Simulation summary

| compound | symmetry | system | measured | theory | remark | result |
|---|---|---|---|---|---|---|
| wurtzite cadmium monosulfide | - | pressure: 1.5 GPa | CdS (F-43m): highest zone-centre phonon 246 cm⁻¹ (film, 4.1 nm, 100 K, in situ resonant Raman) | PET-OMAD-S (machine-learned potential) | without LO-TO splitting | highest optical phonon frequency at Γ 305 cm-1 |
| stishovite (SiO2) | P42/mnm | -2.4% uniaxial strain along [110] | unstrained SiO2 (P42/mnm): optical gap 8.75 eV (single crystal, 290 K, optical absorption threshold) | DFT (PBEsol) | - | computed minimum direct band gap 5.504 eV |